hcp Ni (P63/mmc), (10-10) surface by DFT-r2SCAN => work function 4.73 eV; vs experiment: Ni (phase not stated): work function = 5.22 eV (one particular crystal face)
Au2 Ba1 Se4 Si1 (C2221) by a learned potential, harmonic, on a structure that the potential relaxed and DFT didn't => lowest optical phonon at Γ (negative if imaginary) by a learned potential 23 cm⁻¹, highest phonon at Γ without the LO shift by a learned potential 428 cm⁻¹, lowest phonon among the waves that double the cell (negative if imaginary) by a learned potential 11 cm⁻¹, most imaginary phonon (negative, or 0 if there is none) by a learned potential 0 cm⁻¹, top of the phonon spectrum by a learned potential 434 cm⁻¹, mean phonon frequency by a learned potential 151 cm⁻¹
Sc2TeO6 (scandium tellurate) (P321), wavelength: 248, thickness: 2000, diameter: 50, bias: 3, gap: HSE06, bands: semilocal by HSE06, with r²SCAN's spin-orbit correction => theoretical band gap in the photodiode 4.97 eV
Mn2 Pd9 Sb1 (P4/mmm) by DFT-r2SCAN => density 10.75 g/cm³, energy above competing phases 13 meV/atom, cohesive energy 4.20 eV/atom, states at Fermi level 0.64 per eV per atom
Sr2CaO3 (Fddd) by DFT-r2SCAN => lattice thermal conductivity in its best direction at 300 K by the Boltzmann equation in r2SCAN 6.66 W/(m K)
hexagonal ditantalum nitride (P-31m) by DFT-r2SCAN => formation energy -1.03 eV per atom; vs experiment: formation enthalpy = -270.7 kJ/mol, or -0.9352 eV/atom (298.15 K, combustion bomb calorimetry)
C1 Sc1 Ta1 (R-3m) by DFT-r2SCAN (remark: the magnetic order is undecided) => magnetic moment 0.10 μB per atom
Y2AlTe (Cmcm) by r²SCAN+rVV10 => magnetic moment 0.00 μB per atom